Calculated properties

Crystal	Space group	System	Theory	Remark	Result	measured
Ti4MoCN4	R3m	-	PET-OMat-S (machine-learned potential)	-	formation energy -1.37 eV/atom	-
monoclinic BaLaBiH8	C2, no. 5	-	DFT-PBEsol	-	calculated band gap 0.79 eV	-
tetragonal HfGe3O8	P-42m, no. 111	-	PBE0	-	calculated smallest direct gap 4.415 eV	-
trigonal ScAlP2	P3m1, no. 156	-	DFT-PBE	-	hole mass (harmonic mean over directions) 2.366 m_e	-
YGe2TaO8	I-4m2	-	DFT-PBE	-	volume 12.2 Å³/atom	-
rhombohedral W3Fe	R-3m, no. 166	-	PET-OMat-S (machine-learned potential)	-	bulk modulus 280 GPa	-
hexagonal ordered Mo0.5W0.5Ru2Co	P-6m2, no. 187	-	DFT-PBE	-	magnetic moment 0.38 μB/atom	-
SrAl2B2O7	R32	-	DFT-PBEsol	doubtful	hole mass (harmonic mean over directions) 4.843 m_e	-
InS	-	sheet	PBEsol+D3(BJ)+SOC	-	ionization potential 5.76 eV	-
rhombohedral double perovskite Ba2BiSbO6	-	-	DFT-PBE	doubtful: the cell is unstable against strain in DFT	elastic constant C11 126.7 GPa; elastic constant C12 150.1 GPa; elastic constant C13 79.37 GPa; elastic constant C33 172.5 GPa; elastic constant C44 -15.61 GPa; shear modulus (Hill average) 45.67 GPa	-
orthorhombic Ga3PAsSb	Imm2, no. 44	-	DFT-PBEsol	-	transverse speed of sound in a polycrystal 2.801 km/s; elastic Debye temperature 322.7 K	-
orthorhombic Ti3VO8	Immm, no. 71	-1% uniaxial deformation along [010]	DFT-PBE	-	longest distance from O to its first shell of neighbours 2.001 Å; mean transverse strain 0.140 %	-
trigonal AlB3N2P2	P3m1, no. 156	-2.4% biaxial strain parallel to (0001)	PBE+D3(BJ)	-	density of states within about 0.2 eV of the Fermi level 0.168 states/eV per atom; mean in-plane stress, positive in tension -16.09 GPa	-
rock-salt ytterbium monoselenide	-	+2% biaxial strain parallel to (001)	TPSS	-	volume 26.5 Å³/atom	unstrained YbSe (Fm-3m): volume 22.67 Å³/atom (diffraction)
Al4P2BiSb	Pmm2	-	DFT-PBEsol	-	volume 25.0 Å³/atom	-
CdMg3S4	P3m1	-	DFT-PBEsol	-	volume 23.1 Å³/atom	-
tetragonal Ni6MgAlC2	P4/mmm, no. 123	-	DFT-r2SCAN	-	density of states within about 0.2 eV of the Fermi level 0.524 states/eV per atom	-
wurtzite MgO	P63mc	-	vdW-DF	-	volume 12.6 Å³/atom	MgO (Fm-3m): volume 9.34 Å³/atom (diffraction)
tetragonal PbTiO3	P4mm	-2% biaxial strain in the (110) plane	MACE-MPA-0 (machine-learned potential)	-	energy relative to the unstrained cell 5.999 meV/atom; mean in-plane stress, positive in tension -3.368 GPa	-
Sn2SSe	-	sheet	HSE06@PBE	-	electron affinity 3.19 eV	-
orthorhombic VSnS4	Cmmm, no. 65	under 1.5 GPa pressure	DFT-PBEsol	-	longest distance from Sn to its first shell of neighbours 2.562 Å; change in volume -1.644 %	-
tetragonal Ga2AlSb3	I-4m2, no. 119	-	DFT-PBE	-	calculated smallest direct gap 0.153 eV	-
Sn6S5Se	P-3m1	-	DFT (LDA)	-	lowest optical phonon at the zone centre (negative if imaginary) 18.06 cm⁻¹	-
AgInSn	P3m1	-	DFT (LDA)	-	volume 22.0 Å³/atom	-